Simulation summary

[HSE06] Y3PdCu2 in P4/mmm, (110) surface, 4.9 Å film: electron work function = 3.01 eV
[GAM] Ba2Bi2O7 in Imma, no. 74, Rb_Ba center (site 2 of 2), on 1 of 8 sublattice sites (remark: doubtful: it includes the strain energy of another functional's geometry): substitution energy E_sub = 4.14 eV
[r2SCAN] Ru2CoAl2(001) slab in I4/mmm, no. 139, film thickness 14.0 Å: surface energy = 1.33 J m-2
[r²SCAN+SOC] VMoRu(110) slab in P4/nmm, no. 129, film thickness 8.5 Å: DOS within ~0.2 eV of E_F = 0.848 states/eV per atom
[MACE-MPA-0 (machine-learned potential)] MnN in I4/m, no. 87: formation energy from the elements = -0.30 eV per atom
[PBEsol] MgCd2Sn2Se5 in R3m, (11-20) surface, 4.1 Å film: IP = 5.55 eV
[PBEsol] Hf6InAl in P4/mmm, no. 123, neutral V_Hf center (next to 8 Hf and 4 In), 32-atom host supercell, chemical potentials taken from the elemental phases: defect formation enthalpy ΔH_f = 2.15 eV
[PBEsol] NbRu2Al in Fm-3m, no. 225, W_Nb center, on 1 of 8 sublattice sites: substitution energy E_sub = 1.07 eV
[HSE06] scheelite-type BaWO4 in I41/a, no. 88, Ru_W center, dopant: Ru, 25%: lattice parameter a = 5.637 Å, lattice parameter c = 12.79 Å, average distance from the dopant site to its 4 nearest neighbors = 1.758 Å, volume change per atom = -0.225 %
[HSE06] CdHg4S2Se3 in Imm2, no. 44, neutral Cd_Hg center (site 2 of 4), simulation box of 30 atoms: calculated largest spacing between adjacent energy levels near the Fermi level = 0.397 eV, calculated HOMO-LUMO gap = 0.397 eV
[r2SCAN] Sc12SbAsSe10 in C2/m, no. 12: mean interatomic distance between arsenic and its 6 nearest neighbouring atoms = 2.656 Å, mean interatomic distance between antimony and its 6 nearest neighbouring atoms = 2.842 Å
[r2SCAN] Ti2PdCu2Zn2 in R-3m: lattice parameter a = 4.264 Å, lattice parameter c = 18.50 Å
[r2SCAN] Zr3Fe2Rh, (110) film, about 9 Å thick ({110} on the underlying cubic axes), with Co for the outermost Fe: magnetic moment per atom = 0.13 μ_B/atom
[HISS] K2LiScCl6(100) slab in I4/m, no. 87, film thickness 6.9 Å: IP = 7.89 eV
[PBEsol] MgLaSi2(110) slab in I41/amd, no. 141, film thickness 7.6 Å: surface energy = 1.13 J m-2
[HSE06+D3(BJ)] HfPtS4 in P-3m1, no. 164, neutral S_Pt center, simulation box of 24 atoms (remark: doubtful): calculated largest spacing between adjacent energy levels near the Fermi level = 0.559 eV
[HISS] Pd3Au2AgSn6 in C2/m, (100) surface, 13.2 Å film: calculated energy gap = 0.00 eV
[r²SCAN50] Rb2ZrCl6 in I4/m, no. 87: average volume per atom = 29.2 Å3/atom; vs expt.: Rb2ZrCl6 (Fm-3m): volume = 29.29 Å³/atom (diffraction)
[PBEsol] K3Cl2I in P-3m1, no. 164: Debye temperature (elastic) = 187.0 K
[optPBE-vdW] V3Mn4Ga in Pmmm, no. 47, Pb_Ga center, on 1 of 4 sublattice sites (remark: doubtful: the result may owe much to the strain of another method's geometry): DOS within ~0.4 eV of E_F = 0.830 states/eV per atom, spin polarisation in the vicinity of the Fermi level = 2.30 %, total spin magnetic moment of the cell = 14.55 μ_B, largest local magnetic moment (spin contribution) = 2.278 μ_B
[HSE06] CaTi2O4-type MgAl2O4, P_Mg center, dopant: P, 25%: lattice parameter a = 2.782 Å, cell parameter along the b axis = 9.246 Å, lattice parameter c = 9.651 Å, average distance from the dopant site to its 6 nearest neighbors = 2.328 Å, volume change per atom = 4.468 %
[HSE06] CoPd2Al3(110) slab in P4/mmm, no. 123, film thickness 8.2 Å: DOS within ~0.2 eV of E_F = 0.255 states/eV per atom, spin polarisation in the vicinity of the Fermi level = 1.08 %, largest local magnetic moment (spin contribution) = 1.706 μ_B
[BLYP] chalcopyrite-type CuPN2, Bi_P center, on 1 of 8 sublattice sites (remark: doubtful): calculated largest spacing between adjacent energy levels near the Fermi level = 1.114 eV
[BEEF-vdW] Sr2SeH2 in C2/m, no. 12 (remark: doubtful): hole conductivity effective mass (directional harmonic mean) = 0.975 m0